Calculated properties

Task: estimate the HSE12+SOC result for the (110) facet of orthorhombic Hf$_2$Zn$_2$Ga (space group Cmmm) (4.0 Å thick).
Answer: theoretical band gap 0.0 eV

Q: What does HSE06 give for LaB2C (space group R-3m)?
A: The theoretical band gap is 0.0 eV.

Q: What does HISS+SOC give for Ti3Ta2NbGeSi2 (space group Amm2)?
A: The theoretical band gap is 0.0 eV.

Task: estimate the HSE06 result for the (100) facet of monoclinic PdAu$_2$Zn$_6$ (space group C2/m) (4.2 Å thick).
Answer: theoretical band gap 0.0 eV

Q: What does r²SCAN+rVV10 give for cubic LaAlO3 (space group Pm-3m)?
A: The theoretical band gap is 4.0 eV.
As measured, LaAlO3 (R-3c) has a band gap of 5.6 eV (single crystal, optical measurement).

Q: What does HSE06 give for the (001) facet of orthorhombic Ba$_5$P$_4$ (space group Cmce) (8.3 Å thick)?
A: The theoretical band gap is 1.3 eV.

Task: estimate the DD-r²SCANH result for rocksalt CaTe (space group Fm$\bar{3}$m).
Answer: theoretical band gap 2.7 eV
Experiment gives it an optical gap of 4.1 eV.

Task: estimate the HSE06+D3(BJ) result for a sheet of YBr3 (space group R-3) (4 layers).
Answer: theoretical band gap 5.1 eV

Q: What does HSE06 give for the (100) facet of orthorhombic LaIrZn (space group Pnma) (10.6 Å thick)?
A: The theoretical band gap is 0.0 eV.

Task: estimate the PBEsol result for the (001) facet of cubic TiSe$_2$ (space group Fd$\bar{3}$m) (5.0 Å thick).
Answer: theoretical band gap 0.3 eV
In the lab, bulk TiSe2 (1T, normal state (1x1x1), P-3m1) shows a band gap of 0.07 eV (300 K, earlier equilibrium experiments).

Task: estimate the r²SCAN+rVV10 result for Pd2NiGe4 (space group R-3m).
Answer: theoretical band gap 0.0 eV

Q: What does HSE06 give for the (100) facet of tetragonal MgCu$_2$SiSe$_4$ (space group I$\bar{4}$2m) (11.3 Å thick)?
A: The theoretical band gap is 1.9 eV.